Re4Os5Pd (space group Cm), spin-paired calculation / r²SCAN / B_0: 388 GPa
SrCaOs4As4 (space group P4/mmm), no spin / r²SCAN / B_0: 96 GPa
LiCr(CO3)2 (space group R-3) / r²SCAN / B_0: 85 GPa
W3O8 (space group Cmmm) / r²SCAN / B_0: 293 GPa
Ba2Rh9Zn2In6 (space group R-3m), spin-paired calculation / r²SCAN / B_0: 117 GPa
LiV2F6 (space group P42/mnm) / PBE / B_0: 80 GPa
Hg2TiSe2 (space group P-3m1) / r2SCAN+rVV10 / B_0: 30 GPa
rubidium metavanadate (RbVO3) (space group Pbcm) / r2SCAN+rVV10 / B_0: 34 GPa [measured: bulk modulus 42.9 GPa (single crystal, isothermal, linear P-V fit, single-crystal XRD)]
lithium metavanadate (LiVO3) (space group R3c) / r²SCAN / B_0: 107 GPa
rock-salt VN (space group Fm-3m) / PBE / B_0: 317 GPa [measured: VN (Fm-3m): bulk modulus 268 GPa (single crystal, film, Voigt-Reuss-Hill average of measured single-crystal elastic constants)]
CeCu2Ge2 (space group I4/mmm) / PBE / B_0: 96 GPa
Ba2InGaO5 (space group Imma) / r²SCAN / B_0: 111 GPa
Mn2Be3Si (space group R-3m) / r²SCAN / B_0: 105 GPa
BiIn2Te2 (space group R-3m) / r2SCAN+rVV10 / B_0: 25 GPa
Li2NiF4 (space group Imma) / PBE / B_0: 60 GPa
CuBe (space group Pm-3m) / PBE / B_0: 145 GPa
VMnBe4 (space group F-43m) / r²SCAN / B_0: 120 GPa
CaGdTi2O6 (space group Pmn21) / r²SCAN / B_0: 197 GPa
Ni2BO4 (space group Fd-3m) / r²SCAN / B_0: 261 GPa
cobalt(II) aluminate spinel / r²SCAN / B_0: 212 GPa
VMo2P (space group P42/mmc) / r²SCAN / B_0: 255 GPa
Au2In2Bi (space group P-3m1), spin-paired calculation / r²SCAN / B_0: 69 GPa
FeCrO2(OH)2 (space group Pm) / r2SCAN+rVV10 / B_0: 161 GPa
V5B2P (space group I4/mcm) / PBE / B_0: 240 GPa